We ran GW (G0W0@PBE) on rock salt lead telluride and found that its calculated energy gap is 1.06 eV. As measured, it has a band gap of 0.3 eV (approximate).

When Ca3NSb (Pm-3m) (on the lattice of Ca3NBi) is calculated with HSE06@PBE, the calculated energy gap is 1.35 eV.

When ZnMgSSe (P3m1) (under 6 GPa pressure) is calculated with HSE06@PBE, the calculated energy gap is 3.01 eV.

When otavite (cadmium carbonate) (R-3c) is calculated with HSE06@PBE, the calculated energy gap is 4.62 eV.

We ran hybrid DFT (HSE06) on ordered Zn0.25Hg0.75Se (P-43m) and found that its calculated energy gap is 0.48 eV.

When BeTe (F-43m) (-0.8% biaxial strain in the (001) plane) is calculated with LAK, the calculated energy gap is 2.54 eV. In experiments on unstrained BeTe (F-43m), the band gap is 2.8 eV (indirect).

When AlMoWTi (F-43m) is calculated with DFT-PBEsol, the calculated energy gap is 0.00 eV.

We ran HSE06@PBE on zinc-blende GaAs (F-43m) (-4.5% biaxial strain in the (001) plane, other dimensions held) and found that its calculated energy gap is 1.63 eV. Experiment gives unstrained GaAs (zincblende, F-43m) a band gap of 1.42 eV (300 K, spectroscopic ellipsometry).

When BaLiAs (P-6m2) (under 1 GPa pressure) is calculated with GW (G0W0@PBE), the calculated energy gap is 1.12 eV.

We ran HSE06@PBE on Mg2SrN2 (P-3m1) (+0.8% strain applied along the [11-20] axis) and found that its calculated energy gap is 2.94 eV.

We ran DFT-PBEsol on lanthanum sulfide (La2S3) (P-3m1) and found that its calculated energy gap is 2.11 eV. Experimentally, La2S3 (phase not stated) has a band gap of 2.8 eV.

We ran DFT (r2SCAN) on TiPtRuNb (P4mm) and found that its calculated energy gap is 0.00 eV.

When ceria (CeO2) (Fm-3m) ((001) in-plane biaxial strain of +0.75%) is calculated with hybrid DFT (HSE06), the calculated energy gap is 3.44 eV. In experiments on unstrained CeO2 (Fm-3m), the band gap is 3.2 eV (bulk).

When ordered In0.5Ga0.5P (P3m1) (+3.6% strain applied along the [0001] axis) is calculated with WC, the calculated energy gap is 0.38 eV. Experiment gives unstrained In0.5Ga0.5P (alloy, F-43m) a band gap of 1.9 eV (298 K, direct, disordered, lattice-matched to GaAs, spectroscopic ellipsometry).

When strontium sulfide (SrS) (Fm-3m) (in the BaS lattice) is calculated with GW (G0W0@PBE), the calculated energy gap is 4.23 eV. As measured, unstrained SrS (Fm-3m) has a band gap of 4.1 eV (298 K).

We ran HSE06@PBE on rock salt sodium chloride (Fm-3m) and found that its calculated energy gap is 6.49 eV. Experiment gives it a band gap of 8.5 eV.

When zinc blende ZnSe (F-43m) ((111) in-plane biaxial strain of +2%) is calculated with HSEsol, the calculated energy gap is 2.12 eV. Measurements on unstrained ZnSe (F-43m) find a band gap of 2.71 eV (direct).

When sylvite (potassium chloride) is calculated with r2SCANh, the calculated energy gap is 6.65 eV. In the lab, it shows a band gap of 8.5 eV (NaCl structure, approximate value).

We ran rSCAN on AlBNP (P3m1) (+0.5% strain applied along the [11-20] axis) and found that its calculated energy gap is 1.57 eV.

When chalcopyrite copper aluminum disulfide is calculated with DFT (LDA), the calculated energy gap is 1.86 eV. In experiments on CuAlS2 (I-42d), the band gap is 3.5 eV (chalcopyrite, 298 K).

We ran r2SCAN+D3(BJ) on Al4Sr (I4/mmm) (in the SrGa4 lattice) and found that its calculated energy gap is 0.00 eV.

When ZrNbN2 (P4/nmm) is calculated with DFT (r2SCAN), the calculated energy gap is 0.00 eV.

We ran DFT (LDA) on GaInBAs3 (Imm2) and found that its calculated energy gap is 0.00 eV.

When sphalerite-type cadmium selenide is calculated with GW (G0W0@PBEsol), the calculated energy gap is 1.21 eV. When CdSe (F-43m) is measured, the band gap is 1.67 eV (zincblende).